Simulation summary

crystal; symmetry; case; theory; result; experiment
Li2MgMnPd4; R-3m; -; PET-OMat-S (machine-learned potential); E_form -0.50 eV atom⁻¹; -
CaFe2Al2O7; R-3c; -; PBE+U; "unit-cell parameter a 5.436 angstrom; c-axis length 47.22 angstrom"; -
ordered Rb0.5Li0.5SrCl3; P4/mmm; at p = 3 GPa; SevenNet-0 (machine-learned potential); volume 32.3 Å³ per atom; -
CoNiB; Fmmm; under biaxial strain of -3.6% in the (100) plane; DFT (PBEsol); net magnetic moment μ 0.18 μB per atom; -
ordered Si0.5Ge2.5N4; I-4; under biaxial strain of +1% in the (001) plane; DFT (PBE); volume 11.4 Å³ per atom; -
LaSbN2I2; Pmm2; -; PBE+D3(BJ); E_form -0.52 eV atom⁻¹; -
hcp Al; P63/mmc; -2.4% biaxial strain in the (0001) plane; MEAM (force field); volume 16.2 Å³ per atom; unstrained Al (Fm-3m): volume = 16.60 Å³/atom (diffraction)
SrPSe3; P21/c; under biaxial strain of +1.5% in the (001) plane; DFT (PBE); "longest Sr–neighbour distance in the first coordination sphere 3.365 angstrom; out-of-plane strain normal to (001) -1.393 %"; -
NbAl2; P6/mmm; -; DFT (PBEsol); bulk modulus B 140 GPa; -
Ta3WN4; Imm2; -1% biaxial strain in the (010) plane; SevenNet-l3i5 (machine-learned potential); "strain energy per atom 4.739 meV atom⁻¹; direction-averaged in-plane stress σip (positive for tension) -7.048 GPa"; -
Cu2V3S6Te; P-62m; -; vdW-DF-cx; lowest Γ-point phonon frequency excluding acoustic modes (imaginary reported as negative) -44.50 cm^-1; -
MgCd2Mn3Te6; P4/mmm; -; DFT (PBEsol); volume 24.7 Å³ per atom; -
In6P5As; Cm; -; DFT (r2SCAN); computed energy gap 0.84 eV; -
GaSb-I; -; under biaxial strain of +1.5% in the (001) plane; MACE-MPA-0 (machine-learned potential); "strain energy per atom 2.629 meV atom⁻¹; direction-averaged in-plane stress σip (positive for tension) 0.934 GPa"; -
ordered Hf0.5Zr0.5C; P4/mmm; uniaxial [100] strain of -3%; DFT (PBE); lowest Γ-point phonon frequency excluding acoustic modes (imaginary reported as negative) 179.5 cm^-1; -
CrTe2; Pa-3; -; DFT (PBEsol); net magnetic moment μ 0.82 μB per atom; CrTe2 (P-3m1): saturation moment per atom = 0.7 μB (magnetisation)